Task: estimate the TASK result for HfSe (100) (No. 109) (7.0 Å thin film).
Answer: theoretical band gap 0.00 eV

Q: What does r2SCAN-L give for the neutral Si vacancy in HfSn₂SiO₈ (No. 119) (48-site supercell) (remark: doubtful)?
A: The theoretical widest gap near the Fermi level is 1.259 eV.

Q: What does MS-B86bl give for K₂H₂SSe (No. 2)?
A: The volume is 27.6 Å³/atom.

Q: What does hybrid DFT (HSE06) give for Ta₃Au₂ (No. 139)?
A: The volume is 17.5 Å³/atom.

Task: estimate the DFT (PBEsol) result for NaLiAl₂Se₄ (No. 82).
Answer: formation energy -1.01 eV/atom

Q: What does AM05 give for an In-on-Ge substitution (6-fold site) in SrGe₂O₅ (No. 15) (1-in-8 replacement) (remark: doubtful: it includes the strain energy of another functional's geometry)?
A: The substitution energy is 2.04 eV.

Q: What does DFT (r2SCAN) give for Hf substituting for Zr (8-fold site) in Zr5Ge3O (P-31m) (1 in 30)?
A: The density of states within about 0.4 eV of the Fermi level is 0.406 states/eV per atom.

Task: estimate the r2SCAN+D3(BJ)-ATM result for IrIn₃ (100) (No. 62) (11.2 Å thin film).
Answer: work function 4.37 eV

Task: estimate the r2SCAN+D3(BJ) result for the neutral N vacancy in CaInN (No. 129) (24-atom supercell, elemental reference states).
Answer: formation energy 0.66 eV

Task: estimate the hybrid DFT (HSE06) result for Ga₃AlPAs₃ (11-20) (No. 156) (5.9 Å thin film).
Answer: theoretical smallest direct gap 1.576 eV

Q: What does DFT (PBEsol) give for WSiGe (No. 65)?
A: The volume is 14.2 Å³/atom.

Task: estimate the r2SCAN+rVV10 result for MoIr₂Co (100) (No. 139) (5.7 Å thin film).
Answer: magnetic moment 0.57 μB/atom

In the lab, bulk Zn2NBr (Pna21) shows a band gap of 3.28 eV.
Q: What does HISS+SOC give for Zn₂NBr (100) (No. 33) (6.2 Å thin film)?
A: The theoretical smallest direct gap is 3.937 eV.

Task: estimate the hybrid DFT (HSE06) result for the (10-11) surface of Zn4Al (R-3m) (9.6 Å film).
Answer: work function 4.11 eV

Q: What does DFT (r2SCAN) give for a Re-on-Si substitution in tantalum disilicide (TaSi₂) (No. 151) (1-in-18 replacement)?
A: The substitution energy is 2.28 eV.

Task: estimate the OFR2 result for a Mg-on-Ga substitution (site 2 of 3) in In₂Ga₃P₃As₂ (No. 8) (1-in-9 replacement) (remark: doubtful).
Answer: substitution energy 0.11 eV

Task: estimate the DFT (r2SCAN) result for Bi substituting for Ti (3-fold site) in Ti8CN4 (R-3m) (1 in 16).
Answer: density of states within about 0.4 eV of the Fermi level 0.518 states/eV per atom

Task: estimate the LDA (VWN) result for Sc₄HfAl₂ (0001) (No. 166) (7.3 Å thin film).
Answer: density of states within about 0.2 eV of the Fermi level 1.726 states/eV per atom

Q: What does hybrid DFT (HSE06) give for the (100) surface of NaAgF2 (C2/m) (10.9 Å film)?
A: The ionization potential is 6.84 eV.

Q: What does GW (G0W0 from r2SCAN) give for the neutral S vacancy (3-fold site) in PbCd₅S₂Se₄ (No. 8) (36-site supercell)?
A: The theoretical widest gap near the Fermi level is 1.726 eV and the theoretical gap between filled and empty levels is 1.726 eV.

Task: estimate the DFT (PBEsol) result for MgCdTe₂ (No. 31).
Answer: volume 33.8 Å³/atom

Task: estimate the DD-r2SCANH result for a vanadium-on-Nb substitution in LiNbTe₂ (No. 194) (1-in-8 replacement).
Answer: theoretical widest gap near the Fermi level 0.674 eV and theoretical gap between filled and empty levels 0.674 eV

Task: estimate the DFT (r2SCAN) result for an Al-on-Co substitution (11-fold site) in CuCo₂Ge₂ (No. 13) (1-in-12 replacement).
Answer: substitution energy 0.55 eV

Q: What does DFT (PBEsol) give for VW2CN2 (P-6m2)?
A: The elastic constant C33 is 911.5 GPa, the elastic constant C44 is 235.3 GPa, the Poisson's ratio (Hill average) is 0.219, the longitudinal speed of sound in a polycrystal is 7.508 km/s, the transverse speed of sound in a polycrystal is 4.501 km/s and the elastic Debye temperature is 697.3 K.